Relaxed structures from a DFT study of interstitial Ni in MgF2 (P42/mnm)

They can include metastable forms and reference structures, such as a clean host or a free molecule. Learned potentials proposed many of the starting structures, and made any amorphous part.

A periodic cell (F128Mg64Ni, charge -1, atomic moments summing to 0.9 μB), relaxed in r2SCAN:
193
Lattice="-9.2388 -9.2388 0 9.2388 -9.2388 0 0 -9.2388 12.1788" pbc="T T T"
F 1.065 -16.733 0.004
F -1.411 -15.253 0.003
F 3.196 -15.211 0.002
Mg 0.034 -13.897 0
Mg -4.655 -13.819 0
F 1.404 -12.457 0
F -5.669 -10.989 -0.001
F -1.391 -10.632 -0.001
F 3.206 -10.635 0
F 7.702 -10.638 0.001
Mg 9.113 -9.315 0.001
Ni -6.926 -9.244 -0.001
Mg 0.006 -9.232 0.001
Mg 4.612 -9.246 0
F -3.084 -7.84 0
F 1.412 -7.844 0.001
F 6.011 -7.846 0.001
F -1.388 -5.995 0
F 3.215 -6.022 0
Mg -4.617 -4.63 0.001
Mg -0.002 -4.609 0
F -3.232 -3.244 0.001
Mg -2.322 -16.161 1.521
Mg 2.326 -16.181 1.527
F -3.718 -14.768 1.516
F -0.902 -12.95 1.517
F 3.717 -12.939 1.528
Mg -2.298 -11.558 1.518
Mg 2.31 -11.552 1.525
Mg 6.904 -11.562 1.545
Mg -6.946 -11.534 1.522
F 0.911 -10.152 1.524
F 5.492 -10.165 1.531
F -0.872 -8.314 1.533
F 3.708 -8.327 1.525
Mg -2.284 -6.917 1.544
Mg 2.31 -6.926 1.525
F -3.7 -5.53 1.536
F 0.901 -5.54 1.528
F -0.921 -3.71 1.535
F -0.98 -17.602 1.55
F 0.947 -14.709 1.575
F -5.567 -13.01 1.578
F -3.639 -10.116 1.551
F -8.637 -10.435 1.669
F -5.228 -8.049 1.663
F -1.408 -15.246 3.043
Mg 4.608 -13.871 3.048
F -3.213 -12.469 3.042
F 3.215 -10.632 3.048
Mg 0.005 -9.24 3.05
F 1.406 -7.846 3.049
Mg 0.011 -4.607 3.047
Mg -0.044 -18.5 3.062
F -3.235 -17.071 3.054
F 1.388 -17.1 3.062
F 3.174 -15.207 3.084
Mg -4.622 -13.872 3.052
Mg 0.001 -13.845 3.05
F -7.793 -12.51 3.083
F 6.003 -12.482 3.064
F 1.397 -12.439 3.061
F -6.01 -10.62 3.061
F -1.385 -10.647 3.052
F 7.72 -10.608 3.105
Mg -4.581 -9.218 3.06
Mg 4.616 -9.239 3.05
F -3.107 -7.869 3.103
F -1.384 -5.998 3.065
F 3.222 -6.04 3.063
F 0.89 -19.41 4.584
F -0.916 -17.561 4.584
F 3.726 -17.548 4.581
Mg -2.307 -16.164 4.561
Mg 2.297 -16.172 4.565
F -3.711 -14.777 4.572
F 0.895 -14.77 4.581
F 5.527 -14.781 4.572
F -5.516 -12.948 4.581
F -0.909 -12.937 4.571
F 3.72 -12.938 4.579
F 8.331 -12.937 4.573
Mg -2.316 -11.55 4.561
Mg 6.899 -11.562 4.589
Mg -6.919 -11.545 4.564
Mg 2.319 -11.542 4.571
F -3.708 -10.154 4.584
F 0.914 -10.152 4.571
F 5.496 -10.162 4.585
F -0.876 -8.318 4.585
F 3.707 -8.325 4.571
Mg -2.281 -6.919 4.588
Mg 2.302 -6.936 4.573
F 0.901 -5.54 4.578
Mg 0.002 -23.088 6.088
F -1.413 -19.876 6.099
F 3.212 -19.864 6.086
Mg -4.621 -18.468 6.091
Mg 0 -18.487 6.088
Mg 4.615 -18.467 6.087
F -3.207 -17.079 6.081
F 1.405 -17.091 6.087
F -6.029 -15.256 6.089
F 3.208 -15.256 6.094
F -1.4 -15.24 6.075
F 7.839 -15.243 6.103
Mg -4.622 -13.868 6.091
Mg 4.617 -13.871 6.089
Mg 0.002 -13.846 6.091
F -7.83 -12.461 6.091
F -3.221 -12.474 6.076
F 1.411 -12.461 6.086
F 6.019 -12.477 6.103
F -1.413 -10.637 6.08
F 3.214 -10.627 6.092
Mg 0.004 -9.249 6.092
F 1.407 -7.853 6.093
F -3.207 -7.841 6.1
F -0.908 -22.179 7.608
Mg -2.313 -20.792 7.618
Mg 2.317 -20.781 7.606
F -3.704 -19.394 7.596
F 0.912 -19.391 7.608
F -0.877 -17.554 7.595
F 3.705 -17.565 7.608
F -5.51 -17.545 7.595
Mg -6.941 -16.172 7.615
Mg -2.28 -16.154 7.591
Mg 2.3 -16.174 7.609
Mg 6.934 -16.167 7.619
F -8.343 -14.77 7.598
F -3.712 -14.779 7.607
F 0.899 -14.779 7.601
F 5.528 -14.78 7.609
F -5.521 -12.938 7.602
F -0.908 -12.936 7.607
F 3.724 -12.947 7.598
Mg -2.34 -11.559 7.591
Mg 2.321 -11.544 7.615
F -3.746 -10.161 7.593
F 0.893 -10.168 7.598
F -0.912 -8.323 7.595
Mg 0.002 -23.085 9.128
F -3.211 -21.71 9.136
F 1.396 -21.677 9.117
F -1.384 -19.886 9.125
F 3.212 -19.872 9.13
Mg -4.578 -18.454 9.117
Mg 0.003 -18.477 9.129
Mg 4.614 -18.478 9.13
F -7.849 -17.098 9.12
F -3.104 -17.107 9.075
F 1.404 -17.085 9.132
F 6.004 -17.071 9.127
F 3.222 -15.279 9.119
F -6.065 -15.207 9.097
F -1.384 -15.235 9.116
F 7.832 -15.248 9.137
Mg -4.631 -13.87 9.133
Mg 4.618 -13.872 9.129
Mg 0.012 -13.846 9.132
F -3.236 -12.481 9.115
F 1.446 -12.511 9.095
F -1.517 -10.607 9.075
F 3.231 -10.616 9.116
Mg -0.041 -9.26 9.119
F -5.226 -17.285 10.514
F 0.6 -10.436 10.511
F 0.946 -23.947 10.602
F -3.637 -19.353 10.625
F 5.491 -19.404 10.647
F -0.873 -17.552 10.649
F 8.262 -17.6 10.631
Mg -2.284 -16.154 10.635
F -3.699 -14.768 10.645
F 3.672 -13.008 10.603
F -0.921 -12.948 10.644
Mg -2.335 -11.561 10.635
F -0.901 -22.189 10.663
F 3.717 -22.177 10.652
Mg -2.297 -20.796 10.657
Mg 2.309 -20.791 10.655
F 0.911 -19.39 10.655
F 3.707 -17.566 10.655
Mg -6.912 -16.182 10.656
Mg 2.309 -16.166 10.655
Mg 6.918 -16.16 10.661
F 0.901 -14.779 10.652
F 5.522 -14.767 10.663
Mg 2.293 -11.532 10.654
F -3.207 -21.704 12.177
Mg -4.488 -18.408 12.177
F 1.424 -12.507 12.177

A periodic cell (F128Mg64Ni, charge +1, atomic moments summing to 1 μB), relaxed in r2SCAN:
193
Lattice="-9.2388 -9.2388 0 9.2388 -9.2388 0 0 -9.2388 12.1788" pbc="T T T"
F 1.222 -16.906 0.016
F -1.381 -15.28 0.005
F 3.211 -15.267 0.013
Mg 4.618 -13.858 0
F 1.395 -12.457 -0.001
F 3.225 -10.651 0
F 7.768 -10.679 0
Ni -6.929 -9.239 0
Mg 0.001 -9.231 0
Mg 4.618 -9.246 0
F 6.047 -7.858 0.006
F -3.149 -7.799 -0.001
F 1.394 -7.827 0
F 3.224 -6.02 0.001
Mg 0.001 -4.62 0
Mg 4.626 -4.631 0.002
F -3.231 -3.242 0.003
Mg 8.98 -9.23 0.056
F -5.615 -8.389 1.394
Mg -2.334 -16.142 1.54
F -3.706 -14.753 1.522
F 0.901 -14.713 1.543
F -5.547 -12.981 1.533
F 3.691 -12.973 1.528
F -0.927 -12.947 1.513
Mg -2.302 -11.554 1.527
Mg 6.897 -11.582 1.546
Mg 2.306 -11.547 1.521
F 0.902 -10.15 1.515
F 5.526 -10.159 1.524
F -3.689 -10.125 1.537
F -0.911 -8.322 1.525
F 3.715 -8.326 1.515
Mg -2.28 -6.9 1.533
Mg 2.312 -6.928 1.522
F -3.718 -5.537 1.521
F 0.918 -5.512 1.525
F -0.905 -3.708 1.529
F -0.958 -17.56 1.593
Mg 2.288 -16.048 1.572
Mg -6.978 -11.653 1.577
F -8.457 -10.238 1.553
F 1.405 -17.089 3.012
F -1.406 -15.241 3.05
F -3.229 -12.449 3.041
F 1.388 -12.445 3.046
F -6.054 -10.635 3.008
F -1.4 -10.64 3.044
F 3.221 -10.641 3.037
Mg 0.003 -9.241 3.042
Mg 4.617 -9.237 3.04
F -3.261 -7.829 3.016
F 1.397 -7.837 3.037
F 3.224 -6.021 3.045
Mg -0.026 -18.488 3.093
F -3.232 -17.065 3.054
F 3.239 -15.276 3.069
Mg -4.617 -13.864 3.058
Mg 4.621 -13.86 3.056
Mg -0.023 -13.826 3.06
F -7.853 -12.486 3.095
F 6.012 -12.477 3.059
F 7.812 -10.645 3.058
Mg -4.633 -9.253 3.053
F -1.408 -6.021 3.057
Mg -0.014 -4.636 3.062
F 0.912 -19.386 4.582
F -0.909 -17.558 4.587
F 3.69 -17.583 4.554
Mg -2.311 -16.16 4.573
Mg 2.295 -16.177 4.586
F -3.704 -14.759 4.573
F 0.909 -14.767 4.555
F 5.523 -14.778 4.571
F 3.701 -12.953 4.568
F 8.319 -12.955 4.574
F -5.525 -12.933 4.564
F -0.916 -12.935 4.579
Mg 6.92 -11.556 4.58
Mg -6.932 -11.549 4.592
Mg -2.314 -11.541 4.572
Mg 2.311 -11.543 4.56
F 5.526 -10.152 4.559
F -3.723 -10.15 4.562
F 0.913 -10.144 4.565
F -0.923 -8.335 4.557
F 3.705 -8.33 4.559
Mg -2.324 -6.941 4.569
Mg 2.31 -6.931 4.559
F 0.904 -5.542 4.572
F 1.398 -21.703 6.102
F -1.401 -19.88 6.091
F 3.219 -19.875 6.095
Mg -0.005 -18.481 6.11
Mg 4.617 -18.481 6.097
F -3.219 -17.075 6.088
F 1.394 -17.082 6.096
F -6.018 -15.252 6.078
F -1.391 -15.251 6.086
F 3.215 -15.265 6.093
Mg 0.007 -13.853 6.089
Mg 4.612 -13.862 6.09
Mg -4.617 -13.849 6.09
F 1.403 -12.451 6.086
F 6.01 -12.465 6.093
F -3.22 -12.445 6.092
F -1.397 -10.626 6.091
F 3.225 -10.634 6.082
Mg 0.002 -9.235 6.081
Mg 4.624 -9.235 6.069
F -3.223 -7.851 6.088
F 1.4 -7.842 6.084
F -1.401 -6.032 6.085
Mg -0.002 -4.629 6.089
F -0.915 -22.197 7.606
Mg -2.308 -20.795 7.606
Mg 2.309 -20.785 7.62
F -3.711 -19.397 7.591
F 0.914 -19.386 7.62
F -5.532 -17.569 7.597
F -0.907 -17.564 7.62
F 3.705 -17.573 7.613
Mg -6.927 -16.168 7.587
Mg -2.3 -16.16 7.598
Mg 2.308 -16.173 7.619
Mg 6.933 -16.175 7.607
F -8.334 -14.784 7.614
F -3.7 -14.761 7.605
F 0.918 -14.762 7.611
F 5.535 -14.78 7.599
F -5.524 -12.935 7.607
F -0.905 -12.938 7.607
F 3.711 -12.948 7.624
Mg -2.296 -11.536 7.61
Mg 2.324 -11.539 7.593
F -3.698 -10.143 7.621
F 0.929 -10.134 7.624
F -0.897 -8.327 7.618
Mg -0.003 -23.091 9.121
F -3.213 -21.714 9.129
F 1.395 -21.696 9.134
F -1.387 -19.891 9.125
F 3.222 -19.88 9.142
Mg -4.594 -18.468 9.085
Mg 0.003 -18.478 9.139
Mg 4.616 -18.476 9.136
F -3.193 -17.072 9.121
F 1.398 -17.075 9.143
F 6.018 -17.076 9.134
F 3.232 -15.271 9.133
F 7.847 -15.267 9.138
F -6.006 -15.231 9.084
F -1.393 -15.239 9.12
Mg -0.003 -13.856 9.122
Mg 4.643 -13.89 9.119
Mg -4.607 -13.842 9.117
F -3.212 -12.456 9.121
F 1.379 -12.44 9.109
Mg 0.013 -9.226 9.126
F -7.804 -17.082 9.171
F -1.358 -10.65 9.162
F 3.214 -10.628 9.167
F 0.926 -23.975 10.646
Mg -2.285 -20.813 10.638
F -3.661 -19.395 10.585
F 8.307 -17.592 10.642
F -5.402 -17.479 10.626
Mg -6.882 -16.064 10.603
Mg -2.278 -16.134 10.633
F -3.715 -14.77 10.65
F 3.717 -13.004 10.636
Mg 2.33 -11.669 10.607
Mg -2.34 -11.578 10.646
F -0.914 -22.202 10.657
F 3.701 -22.204 10.654
Mg 2.307 -20.788 10.657
F 0.904 -19.39 10.664
F 5.53 -19.394 10.653
F -0.907 -17.557 10.655
F 3.717 -17.566 10.664
Mg 2.314 -16.168 10.657
Mg 6.92 -16.163 10.651
F 5.546 -14.77 10.666
F 0.928 -14.743 10.65
F -0.902 -12.941 10.658
F 0.995 -10.089 10.785
Mg -4.361 -18.487 12.122
Mg -0.007 -23.086 12.177
F -3.239 -21.675 12.174
F -5.842 -20.05 12.163
F -1.428 -19.858 12.172
F -1.39 -15.235 12.176
F 1.408 -12.449 12.166

A periodic cell (F52Mg26Ni, charge -2), relaxed in r2SCAN:
79
Lattice="9.2388 0 -3.0447 0 4.6194 -9.1341 4.6194 9.2388 0" pbc="T T T"
F 8.289 5.532 -10.652
Mg 6.868 6.894 -10.639
F 10.1 8.405 -10.645
F 8.254 10.117 -10.602
Mg 11.481 11.568 -10.639
F 10.121 12.981 -10.608
Mg 9.21 4.659 -9.163
Mg 4.568 4.637 -9.117
F 10.587 6.08 -9.147
F 7.814 7.823 -9.119
F 3.132 7.924 -9.088
Mg 4.591 9.233 -9.139
Mg 9.185 9.244 -9.124
F 10.588 10.653 -9.13
F 12.449 12.46 -9.121
F 6.117 5.947 -9.044
F 1.25 6.129 -8.984
F 6.069 10.52 -9.048
F 7.889 12.376 -8.989
F 12.854 10.092 -7.688
F 0.88 3.698 -7.6
F 5.512 3.709 -7.597
F 8.355 5.531 -7.591
F 3.676 5.561 -7.575
Mg 6.937 6.911 -7.572
Mg 11.528 6.922 -7.614
Mg 2.257 6.988 -7.604
F 5.481 8.283 -7.628
F 10.123 8.316 -7.634
F 8.317 10.12 -7.582
F 3.686 10.187 -7.626
Mg 6.901 11.522 -7.565
Mg 11.537 11.55 -7.623
F 3.197 3.226 -6.087
F 7.799 3.227 -6.121
Mg 9.302 4.528 -6.114
Mg 4.601 4.61 -6.087
F 6.017 5.98 -6.096
F 10.641 6.028 -6.066
F 7.838 7.849 -6.09
F 3.135 7.87 -6.113
Mg 4.564 9.231 -6.133
Mg 9.271 9.23 -6.104
F 5.986 10.612 -6.075
F 10.664 10.636 -6.131
F 5.37 8.171 -4.757
F 1.008 3.868 -4.694
F 8.248 5.406 -4.686
F 8.457 10.279 -4.712
Mg 6.935 2.304 -4.58
F 5.499 3.683 -4.568
F 3.697 5.534 -4.575
F 10.221 8.388 -4.618
F 12.901 10.11 -4.579
Mg 2.292 2.275 -4.527
F 10.153 3.784 -4.484
Mg 6.917 6.941 -4.544
Mg 11.596 6.982 -4.549
F 0.885 1.938 -3.235
F 8.261 7.41 -3.224
F 6.046 1.389 -3.073
Mg 9.154 4.712 -3.056
F 6.033 5.948 -3.056
F 3.179 7.858 -3.098
Mg 4.663 9.238 -3.091
Mg 9.22 9.25 -3.069
F 7.803 3.228 -3.028
F 3.163 3.271 -3.038
Mg 4.599 4.607 -3.043
F 10.636 6.031 -3.045
F 12.302 7.932 -2.944
Ni 6.932 9.248 -2.313
Mg 2.222 2.288 -1.507
F 5.515 3.708 -1.512
F 3.685 5.516 -1.52
Mg 6.883 6.958 -1.498
F 4.06 1.307 -1.319
F 5.084 7.834 -1.262
Mg 4.609 9.232 -0.025

A periodic cell (F52Mg26Ni, charge -2), relaxed in r2SCAN:
79
Lattice="9.2388 0 -3.0447 0 4.6194 -9.1341 4.6194 9.2388 0" pbc="T T T"
F 8.346 5.538 -10.71
Mg 6.906 6.964 -10.66
F 8.341 10.076 -10.701
Mg 11.525 11.583 -10.658
F 10.108 12.937 -10.645
F 10.06 8.213 -10.479
Mg 4.435 4.51 -9.152
Mg 9.219 4.671 -9.155
F 6.337 5.704 -9.137
F 10.617 6.042 -9.111
F 1.36 6.063 -9.135
F 7.827 7.817 -9.103
Mg 4.439 9.199 -9.144
Mg 9.183 9.228 -9.121
F 5.912 10.632 -9.132
F 10.605 10.634 -9.147
F 7.797 12.275 -9.148
F 12.444 12.47 -9.123
Ni 4.692 6.861 -8.943
Mg 2.452 7.01 -7.689
F 5.451 3.635 -7.633
F 0.887 3.701 -7.61
F 8.363 5.57 -7.588
Mg 11.514 6.918 -7.621
Mg 6.908 6.951 -7.591
F 10.142 8.354 -7.583
F 8.289 10.121 -7.589
F 12.917 10.146 -7.584
F 3.696 10.211 -7.554
Mg 6.846 11.488 -7.582
Mg 11.511 11.535 -7.631
F 3.402 5.161 -7.475
F 5.838 8.601 -7.384
F 7.749 3.243 -6.15
Mg 4.585 4.551 -6.095
Mg 9.198 4.611 -6.12
F 6.02 5.964 -6.075
F 10.629 6.018 -6.069
Mg 9.22 9.245 -6.082
Mg 4.614 9.255 -6.066
F 10.615 10.641 -6.087
F 3.246 3.075 -6.03
F 7.931 7.756 -6.047
F 3.221 7.867 -6.005
F 5.924 10.733 -6.003
F 9.979 3.504 -4.798
Mg 6.956 2.312 -4.569
F 0.905 3.744 -4.594
F 5.536 3.696 -4.585
F 3.674 5.5 -4.587
Mg 6.963 6.881 -4.586
Mg 11.549 6.958 -4.573
F 5.564 8.333 -4.566
F 10.185 8.377 -4.593
F 8.286 10.095 -4.567
F 12.924 10.104 -4.598
Mg 2.278 2.304 -4.507
F 8.349 5.456 -4.548
F 1.382 1.384 -3.061
F 5.992 1.395 -3.065
F 7.932 3.145 -3.079
F 3.241 3.227 -3.052
Mg 9.482 4.472 -3.073
Mg 4.62 4.641 -3.081
F 5.951 6.087 -3.136
F 10.515 6.221 -3.057
F 7.878 7.712 -3.079
F 3.217 7.842 -3.069
Mg 9.216 9.185 -3.058
F 12.467 7.857 -3.044
Mg 4.654 9.225 -3.048
F 3.437 0.606 -1.681
F 5.79 3.959 -1.736
F 3.734 5.612 -1.598
Mg 6.891 6.808 -1.556
F 5.528 8.291 -1.525
Mg 2.461 2.382 -1.391
F 2.297 4.026 -0.112
Mg 0.032 0.02 -0.016

A periodic cell (F52Mg26Ni, charge -1, atomic moments summing to 0.9 μB), relaxed in r2SCAN:
79
Lattice="9.2388 0 -3.0447 0 4.6194 -9.1341 4.6194 9.2388 0" pbc="T T T"
F 8.327 5.539 -10.707
Mg 6.926 6.951 -10.673
F 10.155 8.344 -10.679
F 8.329 10.156 -10.681
Mg 11.565 11.508 -10.682
F 10.165 12.947 -10.697
F 5.736 6.331 -9.264
F 12.825 12.041 -9.318
Mg 4.614 4.645 -9.175
Mg 9.216 4.579 -9.152
F 1.378 6.044 -9.17
F 10.66 6.002 -9.2
F 3.247 7.798 -9.18
F 7.812 7.918 -9.179
Mg 4.634 9.215 -9.188
Mg 9.253 9.259 -9.153
F 10.656 10.627 -9.15
F 7.818 12.465 -9.192
F 6.008 10.658 -9.144
Mg 4.636 13.84 -9.136
Ni 6.996 4.668 -7.829
F 0.981 3.761 -7.655
F 3.617 9.998 -7.712
F 5.235 3.473 -7.6
F 3.678 5.515 -7.641
F 8.674 5.962 -7.565
Mg 2.315 6.936 -7.641
Mg 11.498 6.896 -7.627
Mg 6.91 7.088 -7.608
F 5.547 8.44 -7.617
F 10.159 8.355 -7.623
F 12.913 10.034 -7.597
F 8.323 10.153 -7.63
Mg 11.659 11.497 -7.618
Mg 6.949 11.575 -7.623
F 3.187 3.232 -6.062
Mg 4.599 4.646 -6.103
Mg 9.204 4.611 -6.114
F 3.219 7.817 -6.095
F 7.809 7.935 -6.051
Mg 4.589 9.263 -6.108
Mg 9.25 9.267 -6.102
F 6.019 10.646 -6.108
F 10.66 10.627 -6.089
F 10.68 5.995 -6.045
F 5.827 6.235 -6.006
F 8.097 2.946 -5.926
Mg 2.291 2.31 -4.573
Mg 6.932 2.276 -4.554
F 5.556 3.73 -4.593
F 0.958 3.754 -4.566
F 10.202 3.762 -4.558
F 3.66 5.503 -4.572
F 8.289 5.531 -4.579
Mg 11.56 6.927 -4.574
Mg 6.911 6.971 -4.568
F 10.161 8.343 -4.584
F 8.335 10.167 -4.572
F 5.556 8.405 -4.548
F 12.892 10.038 -4.525
F 1.37 1.416 -3.051
F 3.245 3.199 -3.057
F 7.857 3.21 -3.056
Mg 4.608 4.639 -3.085
Mg 9.234 4.627 -3.073
F 10.602 6.048 -3.068
F 5.99 6.06 -3.064
F 3.227 7.803 -3.064
F 7.855 7.827 -3.057
F 12.492 7.797 -3.056
Mg 9.237 9.235 -3.063
F 5.99 1.418 -3.047
Mg 4.604 9.228 -3.03
F 3.646 0.864 -1.577
F 5.582 3.806 -1.609
Mg 2.3 2.314 -1.548
F 3.707 5.52 -1.541
Mg 6.922 6.924 -1.541
F 5.541 8.33 -1.537

A periodic cell (F52Mg26Ni, charge -1, atomic moments summing to 0.9 μB), relaxed in r2SCAN with forces of up to 0.12 eV/Å left:
79
Lattice="9.2388 0 -3.0447 0 4.6194 -9.1341 4.6194 9.2388 0" pbc="T T T"
F 8.323 5.549 -10.695
F 10.171 8.364 -10.695
F 8.395 10.258 -10.68
F 10.153 12.971 -10.664
Mg 6.929 6.973 -10.645
Mg 11.557 11.571 -10.646
F 7.467 8.227 -9.259
Mg 0.01 4.634 -9.121
Mg 4.657 4.644 -9.144
Mg 9.271 4.655 -9.136
F 1.43 6.011 -9.134
F 6.028 6.058 -9.148
F 3.199 7.885 -9.137
Mg 4.639 9.252 -9.124
Mg 9.222 9.259 -9.141
F 6.041 10.657 -9.122
F 10.624 10.704 -9.144
F 7.838 12.513 -9.112
F 12.481 12.451 -9.148
Ni 9.234 6.952 -7.887
F 3.84 5.616 -7.669
F 5.525 3.723 -7.602
Mg 2.335 6.941 -7.605
Mg 6.832 7.024 -7.582
F 5.426 8.348 -7.567
F 3.712 10.181 -7.601
F 8.357 10.222 -7.596
F 12.949 10.194 -7.579
Mg 6.932 11.571 -7.595
Mg 11.55 11.585 -7.588
F 5.485 12.897 -7.634
F 8.017 5.242 -7.527
F 10.449 8.672 -7.522
F 1.791 5.678 -6.232
F 3.225 3.244 -6.078
Mg 9.256 4.637 -6.076
Mg 4.617 4.654 -6.093
F 3.226 7.85 -6.073
Mg 9.223 9.281 -6.069
F 6.025 10.646 -6.07
F 7.873 3.185 -6.027
F 5.986 6.075 -6.04
Mg 4.589 9.275 -6.05
F 10.611 10.728 -6.029
F 10.853 5.833 -5.934
F 7.635 8.069 -5.935
Mg 2.306 2.336 -4.555
F 0.881 3.681 -4.553
F 5.533 3.737 -4.553
F 8.345 5.588 -4.559
F 10.141 8.335 -4.554
F 8.328 0.93 -4.535
Mg 6.929 2.342 -4.534
F 10.112 3.682 -4.533
F 3.812 5.566 -4.531
Mg 2.396 6.879 -4.536
Mg 6.897 6.961 -4.523
Mg 11.58 6.95 -4.533
F 5.457 8.336 -4.507
F 8.359 10.225 -4.524
F 1.411 1.404 -3.028
F 6.034 1.412 -3.03
F 3.186 3.266 -3.04
F 7.818 3.284 -3.029
Mg 4.618 4.639 -3.024
Mg 9.246 4.66 -3.044
F 6.054 6.017 -2.996
F 10.667 6.037 -3.034
F 3.255 7.84 -2.993
F 7.819 7.896 -3.019
F 12.452 7.876 -3.032
Mg 4.604 9.274 -3.011
Mg 9.244 9.268 -3.04
F 5.413 3.656 -1.558
F 3.724 0.942 -1.521
Mg 2.314 2.334 -1.512
F 3.791 5.594 -1.472
Mg 6.944 6.964 -1.495
F 5.533 8.35 -1.504

A periodic cell (F52Mg26Ni, charge -1, atomic moments summing to 0.8 μB), relaxed in r2SCAN with forces of up to 0.13 eV/Å left:
79
Lattice="9.2388 0 -3.0447 0 4.6194 -9.1341 4.6194 9.2388 0" pbc="T T T"
F 8.35 5.502 -10.662
Mg 6.965 6.926 -10.66
F 10.128 8.293 -10.715
F 8.382 10.13 -10.608
Mg 11.599 11.532 -10.646
F 10.223 12.953 -10.648
F 6.045 6.007 -9.161
F 10.652 6.024 -9.151
F 7.914 7.799 -9.164
Mg 4.651 9.256 -9.166
F 6.02 10.675 -9.151
Mg 0.035 4.613 -9.131
Mg 4.663 4.586 -9.139
Mg 9.293 4.601 -9.138
F 1.398 6.037 -9.133
F 3.273 7.831 -9.105
Mg 9.317 9.186 -9.131
F 10.696 10.597 -9.146
F 7.885 12.415 -9.128
F 12.495 12.451 -9.124
F 5.479 3.539 -7.674
F 3.626 5.395 -7.688
F 8.434 5.551 -7.658
F 5.703 8.451 -7.749
F 0.958 3.712 -7.62
Mg 2.329 6.915 -7.609
Mg 6.986 6.932 -7.632
F 10.161 8.297 -7.571
F 8.351 10.094 -7.622
F 12.999 10.146 -7.599
F 3.777 10.17 -7.633
Mg 6.951 11.505 -7.627
Mg 11.591 11.509 -7.614
F 6.223 5.606 -6.417
F 2.96 8.085 -6.159
F 3.245 3.073 -6.096
F 7.867 3.206 -6.09
Mg 4.577 4.448 -6.127
Mg 9.246 4.638 -6.087
F 7.911 7.78 -6.077
Mg 4.717 9.239 -6.089
Mg 9.261 9.217 -6.074
F 10.672 10.609 -6.084
F 6.004 10.703 -6.111
F 10.604 6.068 -6.042
Ni 4.865 6.807 -5.607
Mg 6.956 2.301 -4.569
F 0.93 3.696 -4.552
F 5.534 3.655 -4.569
Mg 2.308 2.27 -4.513
F 10.191 3.769 -4.546
F 3.369 5.136 -4.465
F 8.333 5.542 -4.548
Mg 2.35 6.892 -4.548
Mg 11.563 6.93 -4.55
Mg 6.991 7.023 -4.46
F 10.181 8.343 -4.53
F 8.368 10.132 -4.545
F 12.955 10.137 -4.537
F 5.979 8.794 -4.357
F 7.857 3.219 -3.058
Mg 4.645 4.617 -3.065
F 6.057 1.395 -3.036
F 3.316 3.103 -2.979
Mg 9.24 4.639 -3.04
F 10.662 6.027 -3.022
F 12.502 7.825 -3.037
F 3.225 7.869 -2.985
Mg 4.664 9.261 -3.02
Mg 9.282 9.254 -3.016
F 1.331 1.548 -2.928
F 6.123 5.951 -2.914
F 7.982 7.79 -2.945
F 3.72 0.878 -1.498
Mg 2.341 2.333 -1.475
F 5.561 3.697 -1.527
F 3.708 5.512 -1.532
Mg 6.985 6.922 -1.485
F 5.587 8.345 -1.503

A periodic cell (F52Mg26Ni, charge +3, net moment 3 μB), relaxed in HSE06 with forces of up to 0.14 eV/Å left:
79
Lattice="9.2388 0 -3.0447 0 4.6194 -9.1341 4.6194 9.2388 0" pbc="T T T"
F 10.366 13.11 -10.82
F 8.178 5.499 -10.673
F 10.226 8.456 -10.677
Mg 7.004 7.13 -10.599
F 8.311 10.055 -10.627
Mg 11.6 11.36 -10.644
Mg 4.991 4.601 -9.169
Mg 9.244 4.675 -9.185
F 10.636 6.093 -9.219
F 7.937 12.392 -9.164
F 12.512 12.432 -9.219
Ni 2.087 4.593 -9.136
F 1.333 6.228 -9.148
F 6.006 6.179 -9.15
F 3.312 7.777 -9.142
F 7.957 7.841 -9.089
Mg 4.667 9.223 -9.109
Mg 9.32 9.233 -9.102
F 6.027 10.675 -9.113
F 10.575 10.752 -9.123
F 3.446 5.341 -7.887
F 1.18 3.798 -7.741
F 8.294 5.524 -7.674
F 5.598 3.773 -7.59
Mg 7.003 6.992 -7.576
Mg 2.352 7.138 -7.551
F 5.649 8.41 -7.587
F 10.291 8.388 -7.595
F 3.686 9.981 -7.567
F 8.379 10.069 -7.586
F 12.934 10.104 -7.596
Mg 11.616 11.546 -7.624
Mg 6.97 11.323 -7.519
F 7.914 3.23 -6.152
F 5.923 6.088 -6.152
F 3.258 3.16 -6.133
Mg 4.613 4.592 -6.07
Mg 9.216 4.688 -6.149
F 10.578 6.1 -6.111
Mg 9.348 9.236 -6.068
F 10.639 10.723 -6.081
F 3.36 7.745 -6.049
F 7.959 7.804 -6.028
Mg 4.678 9.196 -6.026
F 5.961 10.674 -6.04
Mg 6.958 2.484 -4.653
Mg 2.29 2.333 -4.568
F 0.957 3.786 -4.616
F 5.56 3.779 -4.573
F 10.175 3.855 -4.604
F 3.642 5.453 -4.59
F 8.245 5.495 -4.589
Mg 11.56 6.771 -4.588
Mg 6.896 6.921 -4.601
F 8.299 10.106 -4.585
F 12.807 10.132 -4.564
Mg 2.351 6.923 -4.549
F 5.602 8.39 -4.478
F 10.407 8.493 -4.381
F 3.334 3.126 -3.076
F 7.886 3.203 -3.069
Mg 4.607 4.621 -3.068
Mg 9.211 4.658 -3.074
F 5.928 6.055 -3.093
Mg 9.048 9.239 -3.063
Mg 11.976 9.315 -3.066
F 1.4 1.459 -2.963
F 5.989 1.458 -3.004
F 10.564 6.063 -3.04
F 12.566 7.568 -3.036
F 7.875 7.731 -3
F 3.319 7.764 -2.958
Mg 4.603 9.281 -2.999
Mg 2.305 2.551 -1.578
Mg 6.91 6.697 -1.601
F 5.61 3.822 -1.534
F 3.653 5.377 -1.516
F 5.792 8.418 -1.395
F 3.482 0.71 -1.325
